Calculated properties

According to PET-MAD-S 1.6 (machine-learned potential), Ti2CO2 in I-4m2 (+1% uniaxial strain along [100]) (remark: without LO-TO splitting) has an ω_max(Γ) of 749 cm⁻¹.

At the PBEsol level, wurtzite indium arsenide (-3% (0001) biaxial strain, out-of-plane dimension fixed) (remark: without LO-TO splitting) shows an ω_max(Γ) of 228 cm⁻¹. As measured, InAs (P63mc) has a highest zone-centre phonon of 217.2 cm⁻¹ (nanostructure, 78 K, Raman scattering).